[GGA-PBE] ordered In0.5Al0.5N (P3m1), [0001] axis strained uniaxially by +3% (remark: without LO-TO splitting): ω_max(Γ) = 656 cm⁻¹
[GGA-PBEsol] ordered Cd0.5Zn0.5Se (P3m1), (0001)-plane biaxial strain: +1% (remark: without LO-TO splitting): ω_max(Γ) = 209 cm⁻¹
[PBEsol+D3(BJ)] BSb, isolated sheet (remark: without LO-TO splitting): ω_max(Γ) = 718 cm⁻¹
[MACE-MPA-0+D3(BJ) (machine-learned potential)] Hf2SnSiO8 (I-4m2) (remark: without LO-TO splitting): ω_max(Γ) = 934 cm⁻¹
[PET-OMat-S (machine-learned potential)] As2In3P (I-4m2) (remark: without LO-TO splitting): ω_max(Γ) = 286 cm⁻¹
[PBE+D3(BJ)] YTeCl (P63mc) (remark: without LO-TO splitting): ω_max(Γ) = 227 cm⁻¹
[GGA-PBE] AsCd2Cl (P3m1), (0001)-plane biaxial strain: -1.2% (remark: without LO-TO splitting): ω_max(Γ) = 217 cm⁻¹
[PET-OMAD-S (machine-learned potential)] Al2NP (R3m) (remark: without LO-TO splitting): ω_max(Γ) = 647 cm⁻¹
[PET-OMat-S (machine-learned potential)] Co3FeMnNi3 (P4mm) (remark: without LO-TO splitting): ω_max(Γ) = 282 cm⁻¹
[PET-OMAD-S+D3(BJ) (machine-learned potential)] AlAs3Ga2 (P3m1), (0001)-plane biaxial strain: +3% (remark: without LO-TO splitting): ω_max(Γ) = 361 cm⁻¹
[r²SCAN] hcp Zn (P6_3/mmc) (remark: without LO-TO splitting): ω_max(Γ) = 153 cm⁻¹ [experiment: highest zone-centre phonon = 4.57 THz (hcp, 80 K, Γ3+ mode)]
[GGA-PBE] ordered Ta0.75Nb0.25C (Pm-3m), (001) plane strained biaxially by +2.4%, remaining dimensions unchanged (remark: without LO-TO splitting): ω_max(Γ) = 597 cm⁻¹
[PBE+D3(BJ)] 2H-SnS2 (P-3m1), -2% uniaxial strain along [11-20] (remark: without LO-TO splitting): ω_max(Γ) = 338 cm⁻¹ [experiment: unstrained SnS2 (P-3m1): highest zone-centre phonon = 339 cm⁻¹ (single crystal, room-temperature far-infrared reflectivity)]
[PET-OMAD-S (machine-learned potential)] L12 Pt3Sn (Pm-3m), -2.25% biaxial strain in the (110) plane (remark: without LO-TO splitting): ω_max(Γ) = 185 cm⁻¹
[SevenNet-l3i5 (machine-learned potential)] NaNbO6Sb2 (P4mm) (remark: without LO-TO splitting): ω_max(Γ) = 848 cm⁻¹
[GGA-PBE] CuNb (P4/mmm) (remark: without LO-TO splitting): ω_max(Γ) = 227 cm⁻¹
[PBEsol+D3(BJ)] chalcopyrite CuGaSe2 (I-42d), +1% [001] uniaxial strain, lateral dimensions fixed (remark: without LO-TO splitting): ω_max(Γ) = 252 cm⁻¹ [experiment: unstrained CuGaSe2 (I-42d): highest zone-centre phonon = 257 cm⁻¹ (polarised infrared reflectivity)]
[PET-OMAD-S (machine-learned potential)] Al3GaN8Sc4 (Pm) (remark: without LO-TO splitting): ω_max(Γ) = 758 cm⁻¹
[PET-OMat-S (machine-learned potential)] Ba2O6RuTa (P4/mmm) (remark: without LO-TO splitting): ω_max(Γ) = 689 cm⁻¹
[PET-OMat-S (machine-learned potential)] CoNiRuSi6 (P3m1) (remark: without LO-TO splitting): ω_max(Γ) = 361 cm⁻¹
[PET-OMat-S (machine-learned potential)] BiO6RuSr2 (Fm-3m) (remark: not the ground state; without LO-TO splitting): ω_max(Γ) = 703 cm⁻¹
[PET-OMAD-S (machine-learned potential)] PdAgCuIn (P3m1) (remark: without LO-TO splitting): ω_max(Γ) = 214 cm⁻¹
[GGA-PBE] HfO6Sr2Ta (P4/mmm) (remark: without LO-TO splitting): ω_max(Γ) = 757 cm⁻¹
[GGA-PBEsol] half-Heusler PtSnTi (F-43m), (001) plane strained biaxially by +3%, remaining dimensions unchanged (remark: without LO-TO splitting): ω_max(Γ) = 201 cm⁻¹
[r²SCAN] C2SiTi (P3m1) (remark: without LO-TO splitting): ω_max(Γ) = 820 cm⁻¹
[SevenNet-0 (machine-learned potential)] O3P4Si3Y2 (P-42_1m) (remark: without LO-TO splitting): ω_max(Γ) = 759 cm⁻¹
[SevenNet-l3i5 (machine-learned potential)] Ca2NbO6Ti (P4/mmm) (remark: without LO-TO splitting): ω_max(Γ) = 639 cm⁻¹
[MACE-MPA-0 (machine-learned potential)] CNNi8 (Fm-3m) (remark: without LO-TO splitting): ω_max(Γ) = 600 cm⁻¹
[CHGNet 0.3.0 (machine-learned potential)] ordered W0.75Mo0.25O3 (Pmm2) (remark: without LO-TO splitting): ω_max(Γ) = 1023 cm⁻¹
[PET-MAD-S 1.6+D3(BJ) (machine-learned potential)] InAl2Bi3 (I-4m2) (remark: without LO-TO splitting): ω_max(Γ) = 310 cm⁻¹
[PET-OMat-S (machine-learned potential)] Ga3Mo2 (P4/m) (remark: without LO-TO splitting): ω_max(Γ) = 263 cm⁻¹
[MACE-MPA-0 (machine-learned potential)] Sc4Al3N7 (Immm) (remark: without LO-TO splitting): ω_max(Γ) = 705 cm⁻¹